{"compound": "Au5Ca", "space_group": "F-43m, #216", "method": "PBEsol", "remark": "doubtful: the k-mesh, or the interpolation on it, may be too coarse", "density of states at the Fermi level [states/eV per atom]": 0.307}
{"compound": "ordered GeS0.5Se1.5", "space_group": "C2, #5", "method": "r2SCAN", "static dielectric constant κ": 9.0}
{"compound": "C2Mo3N2Nb", "space_group": "P3m1, #156", "system": "under uniaxial strain of +0.8% in the [11-20] direction", "method": "MACE-MPA-0 (machine-learned potential)", "atomic volume [Å³/atom]": 10.5}
{"compound": "AgNS2", "space_group": "Imm2, #44", "system": "at 8 GPa", "method": "r2SCAN+D3(BJ)", "unit-cell parameter a [Å]": 2.671, "unit-cell edge length b [Å]": 8.567, "c [Å]": 5.205, "density [g/cm³]": 5.186, "avg. NN distance r_NN [Å]": 1.765, "shortest Ag–neighbor distance in the first coordination shell [Å]": 2.114}
{"compound": "alpha-tungsten monoboride", "space_group": "I41/amd, #141", "system": "ε_biax = +1.6% in the (001) plane", "method": "r2SCAN", "atomic volume [Å³/atom]": 10.6, "experiment": "unstrained WB (I41/amd): volume 10.27 Å³/atom (diffraction)"}
{"compound": "ordered Si0.5Ge0.3Sn0.2", "space_group": "R3m, #160", "system": "ε_biax = -0.75% in the (0001) plane", "method": "PBE", "calculated band-gap energy [eV]": 0.00}
{"compound": "titanium(IV) sulfide (TiS2)", "space_group": "P42/nmc, #137", "method": "HSE06", "calculated band-gap energy [eV]": 0.73, "experiment": "TiS2 (P-3m1): band gap 0.3 eV (give or take 0.1, an indirect gap, at an unstated temperature, by angle-resolved photoemission, on a nearly stoichiometric sample)"}
{"compound": "Ca3HfTi2O9", "space_group": "P-3m1", "method": "PBEsol", "calculated band-gap energy [eV]": 2.29}
{"compound": "Sn5Se4Te", "space_group": "I-4m2", "method": "PBEsol", "density of electronic states g(E) within roughly 0.2 eV on either side of the Fermi level [states/eV per atom]": 0.371}
{"compound": "SnPBr", "space_group": "P3m1", "method": "r2SCAN+rVV10", "directionally averaged hole effective mass (harmonic mean) [m0]": 0.610}
{"compound": "Be2Si", "space_group": "Fm-3m, #225", "system": "ε_biax = +0.5% in the (001) plane", "method": "PBEsol", "atomic volume [Å³/atom]": 12.2}
{"compound": "CHfN2Nb2", "space_group": "I4/mmm, #139", "method": "SCAN", "density of electronic states g(E) within roughly 0.2 eV on either side of the Fermi level [states/eV per atom]": 0.410}
{"compound": "CaF4Pb", "space_group": "R-3m, #166", "system": "ε_biax = -2% in the (0001) plane", "method": "PBEsol", "unit-cell parameter a [Å]": 3.931, "c [Å]": 20.07, "density [g/cm³]": 5.999, "avg. NN distance r_NN [Å]": 2.383, "shortest Ca–neighbor distance in the first coordination shell [Å]": 2.346, "longest Ca–X distance (X = first-shell neighbor) [Å]": 2.390}
{"compound": "ZrGa2-type Al2Ti", "method": "RPBE", "atomic volume [Å³/atom]": 16.2, "experiment": "volume 16.09 Å³/atom (diffraction)"}
{"compound": "Cs2Sn2PtS4", "space_group": "Fmmm", "method": "PBEsol", "atomic volume [Å³/atom]": 32.1}
{"compound": "NbMoAs4", "space_group": "Cm", "method": "PET-MAD-S 1.6 (machine-learned potential)", "bulk elastic modulus [GPa]": 119}